DFT results

Q: What does r2SCAN+rVV10 give for potassium digermanate (K2Ge2O5) in Cc?
A: The E_form is -1.95 eV per atom.

Task: estimate the r²SCAN result for N2 Si1 Ti4 in Cmcm.
Answer: E_form -1.43 eV per atom

Task: estimate the r2SCAN+rVV10 result for Hg2 S1 Se2 Zn1 in Cmc21.
Answer: E_form -0.44 eV per atom

Task: estimate the r2SCAN+rVV10 result for SrGa(HAsO4)(AsO4)·2H2O in P21 (spin-paired calculation).
Answer: E_form -1.61 eV per atom

Task: estimate the r2SCAN+D4 result for Ag1 Bi4 I1 Te6 in P3m1 (spin-paired calculation).
Answer: E_form -0.26 eV per atom

Q: What does r2SCAN+rVV10 give for cadmium indium selenide (CdIn2Se4) in P-42m?
A: The E_form is -0.71 eV per atom.

Task: estimate the r2SCAN+rVV10 result for Ga1 La1 Se2 in R-3m.
Answer: E_form -1.43 eV per atom

Task: estimate the r²SCAN result for LiScS2 in R-3m.
Answer: E_form -2.03 eV per atom

Q: What does r2SCAN+rVV10 give for Bi1 Ni6 Pr12 in Im-3?
A: The E_form is -0.28 eV per atom.

Q: What does r2SCAN+rVV10 give for F6 Fe1 Zr1 in R-3?
A: The E_form is -3.40 eV per atom.

In the lab, TiN (Fm-3m) shows a formation enthalpy of -80 kcal/mol (298 K).
Task: estimate the revTPSS result for delta-titanium mononitride.
Answer: E_form -1.84 eV per atom

Q: What does r²SCAN give for Co1 Ge1 Ho1 in Pnma?
A: The E_form is -0.66 eV per atom.

Q: What does r2SCAN+rVV10 give for Sr1 Te2 Tl2 in R-3m?
A: The E_form is -0.99 eV per atom.

Q: What does r²SCAN give for Sc16AgAl47 in I4/mmm?
A: The E_form is -0.48 eV per atom.

Task: estimate the r²SCAN result for B1 F5 Zn1 in C2/c.
Answer: E_form -2.85 eV per atom

Q: What does r²SCAN give for Ca1 Nb1 O3 in Pnma?
A: The E_form is -3.07 eV per atom.

Q: What does r²SCAN give for V5Cr in Cmmm?
A: The E_form is 0.02 eV per atom.

Task: estimate the r2SCAN+rVV10 result for Al31 As24 Re1 Sb8 in R3m.
Answer: E_form -0.42 eV per atom

In the lab, CeSi2 (I41/amd) shows a formation enthalpy of -50 kcal/mol (298 K).
Q: What does r²SCAN give for cerium disilicide (CeSi2) in I41/amd?
A: The E_form is -0.68 eV per atom.

Q: What does HSE06 give for Cd4 Hg1 S5 in R3m?
A: The E_form is -0.67 eV per atom.

As measured, LuS (Fm-3m) has a formation enthalpy of -416.6 kJ/mol (powder, 298 K, Knudsen effusion mass spectrometry with Gibbs-Duhem integration).
Q: What does r²SCAN give for NaCl-type lutetium monosulfide?
A: The E_form is -2.07 eV per atom.

Task: estimate the r²SCAN result for Cu2Au2Zn7 in C2/m.
Answer: E_form -0.15 eV per atom

Q: What does r²SCAN give for Bi2 Co1 Hf6 in P-62m?
A: The E_form is -0.27 eV per atom.

Task: estimate the r²SCAN result for Sc2Ti2O7 in C2/m.
Answer: E_form -3.56 eV per atom

Task: estimate the HSE06 result for K2LiTa6O12(PO4)3 in P1.
Answer: E_form -2.77 eV per atom

Task: estimate the r²SCAN result for Ge1 N1 Nb3 in Cmcm.
Answer: E_form -0.84 eV per atom

Task: estimate the r²SCAN result for Ba1 Ge2 Mn2 in I4/mmm.
Answer: E_form -0.50 eV per atom

Q: What does r²SCAN give for Fe5 Pd1 in Cmmm?
A: The E_form is -0.02 eV per atom.

Task: estimate the r2SCAN+U result for Na5Mn2(CO3)2(PO4)2 in P-1.
Answer: E_form -2.22 eV per atom

Q: What does r²SCAN give for Cd1 Hf2 N3 in Pnma?
A: The E_form is -1.18 eV per atom.

Q: What does r²SCAN give for La3 O14 Ti4 Y1 in R-3m?
A: The E_form is -3.59 eV per atom.

Task: estimate the r2SCAN+D4 result for As3 P1 Si2 Zn2 in C2.
Answer: E_form -0.31 eV per atom